Computed values

| Compound | Symmetry | System | Functional | Calculated VBM–CBM gap [eV] | measured |
|---|---|---|---|---|---|
| SnSb | P6/mmm | - | vdW-DF-cx | 0.00 | SnSb (phase not stated): band gap = 0 eV (a metal, no gap) |
| CuNiSe2 | P3m1 | - | PBE | 0.00 | - |
| perovskite CsCdF3 | - | -1% (001) biaxial strain | GLLB-SC | 6.33 | - |
| Rb2Zn3GeAs4 | C222 | +1% (001) biaxial strain | MS2 | 0.00 | - |
| B1 LiCl | - | - | GW (G₀W₀@PBE) | 8.97 | band gap = 9.4 eV (NaCl structure) |
| Hg2BiBr | P3m1 | - | PBE | 0.00 | - |
| wurtzite GaAs | - | biaxially strained by +2.4% in the (0001) plane, cell otherwise fixed | r²SCAN | 0.66 | unstrained GaAs (zincblende, F-43m): band gap = 1.42 eV (300 K, spectroscopic ellipsometry) |
| Nb5MoN6 | Amm2 | +2% uniaxial deformation along [010], cell otherwise fixed | rev-vdW-DF2 | 0.00 | - |
| α-BeBr2 | - | under uniaxial strain of +3% in the [001] direction | r²SCAN+D3(BJ) | 5.96 | - |
| Mn2Cu3 | C2/m | +3% (001) biaxial strain | PW91 | 0.00 | - |
| Sr2ScNbO6 | P4/mmm | - | PBEsol | 2.47 | - |
| Al2PAs | C2 | - | HSE06 | 2.12 | - |